* Ba2ZnO2Br2 (space group C2/m): PBEsol (remark: without LO-TO splitting) highest zone-center phonon frequency 681 cm⁻¹
* tetragonal CaRuN (space group P4<sub>2</sub>/mmc, No. 131): LDA volume 14.9 Å³ per atom
* orthorhombic AlB<sub>4</sub>N<sub>5</sub> (space group Imm2, No. 44): GFN1-xTB (tight binding) (remark: doubtful) mean electron effective mass 1.44 electron masses
* trigonal Mg<sub>2</sub>Zn<sub>2</sub>SSe<sub>3</sub> (space group P3m1, No. 156), +2% uniaxial strain along [11-20]: r²SCAN+D3(BJ)-ATM volume 23.5 Å³ per atom
* PbCdSn2Se4 (space group P2/m), -0.75% uniaxial strain along [100]: HISS volume 26.4 Å³ per atom
* hexagonal Ru<sub>5</sub>Cu (space group P-62m, No. 189): r2SCAN density of states within about 0.2 eV of the Fermi level 0.833 states/eV per atom, Drude plasma energy (mean over directions) 4.388 eV, Drude plasma energy (in the basal plane) 4.278 eV, Drude plasma energy (along c) 4.598 eV, resistivity times mean free path, ρλ (mean over directions) 9.840 10⁻¹⁶ Ω m², resistivity times mean free path, ρλ (in the basal plane) 10.57 10⁻¹⁶ Ω m²
* A15 V<sub>3</sub>As: r2SCAN (remark: without LO-TO splitting) highest zone-center phonon frequency 294 cm⁻¹
* tetragonal Ga<sub>4</sub>AsPSb<sub>2</sub> (space group I-4, No. 82), +1.5% uniaxial strain along [100]: B3LYP volume 26.3 Å³ per atom
* tetragonal Ta<sub>3</sub>In (space group P4/mmm, No. 123), +2.4% uniaxial strain along [001], other dimensions held: r2SCAN resistivity times mean free path, ρλ (in the basal plane) 13.33 10⁻¹⁶ Ω m², resistivity times mean free path, ρλ (along c) 33.01 10⁻¹⁶ Ω m², energy relative to the unstrained cell 7.059 meV/atom, uniaxial stress, positive in tension 4.923 GPa
* hexagonal NaCdP (space group P6<sub>3</sub>/mmc, No. 194): LDA volume 21.0 Å³ per atom
* trigonal In<sub>2</sub>ZrF<sub>6</sub> (space group P-3m1, No. 164), -1.2% biaxial strain in the (0001) plane: r²SCAN+rVV10 lowest optical phonon at the zone centre (negative if imaginary) 30.31 cm⁻¹
* trigonal ZrSnPtS<sub>6</sub> (space group P3m1, No. 156): r²SCAN+D3(BJ) formation energy -0.99 eV per atom
* Ca3V2O8 (space group C2/m): r²SCAN+D3(BJ)-ATM calculated smallest direct gap 4.057 eV [experimental value: Ca3V2O8 (R3c): optical gap 3.5 eV (fundamental absorption boundary, optical absorption)]
* orthorhombic CsHO (space group Cmc2<sub>1</sub>, No. 36), -1.5% biaxial strain in the (001) plane: HSE06 lowest optical phonon at the zone centre (negative if imaginary) 47.42 cm⁻¹
* orthorhombic Pt<sub>2</sub>IrGe (space group Fmmm, No. 69): HSE06 density of states within about 0.2 eV of the Fermi level 0.447 states/eV per atom
* orthorhombic Hf<sub>2</sub>Nb<sub>2</sub>N<sub>3</sub> (space group Imm2, No. 44): MACE-MPA-0 (machine-learned potential) shear modulus (Hill average) 112.6 GPa, Young's modulus (Hill average) 295.4 GPa, Poisson's ratio (Hill average) 0.312, longitudinal speed of sound in a polycrystal 6.132 km/s, transverse speed of sound in a polycrystal 3.205 km/s, elastic Debye temperature 458.1 K
* BaMnGe (space group P4/nmm), -1% biaxial strain in the (100) plane: PBEsol (remark: doubtful: this method may have relaxed the cell to another structure than the given one; without LO-TO splitting) highest zone-center phonon frequency 278 cm⁻¹
* LiMgPdSn-type VFeCoSi: PBEsol (remark: without LO-TO splitting) highest zone-center phonon frequency 345 cm⁻¹
* tetragonal ordered Cd<sub>0.4</sub>Zn<sub>0.6</sub>Te (space group I-4m2, No. 119): HSE06 calculated smallest direct gap 1.851 eV [experimental value: Cd0.4Zn0.6Te (alloy, zincblende, F-43m): optical gap 1.7 eV (film, direct, thermally evaporated, annealed at 400 C in Ar, UV-VIS-NIR spectroscopy)]
* L12 TiNi<sub>3</sub> (space group Pm-3m, No. 221): TPSS volume 11.4 Å³ per atom [experimental value: TiNi3 (P63/mmc): volume 11.67 Å³/atom (diffraction)]
* Mg2ZnSSe2 (space group Cmc21): r2SCAN lattice constant a 12.33 Å, lattice constant b 7.062 Å, lattice constant c 6.575 Å, density 3.526 g/cm³, mean distance to the nearest neighbour 2.421 Å
* tetragonal TaNb<sub>2</sub>Si<sub>2</sub> (space group P4/mbm, No. 127): PET-MAD-S 1.6 (machine-learned potential) formation energy -0.71 eV per atom
* rhombohedral Ba<sub>2</sub>MgN<sub>6</sub>C<sub>6</sub>O<sub>6</sub> (space group R-3, No. 148): PBEsol formation energy -1.30 eV per atom
* monoclinic BaNbP<sub>2</sub>O<sub>8</sub> (space group C2/m, No. 12): TM formation energy -2.61 eV per atom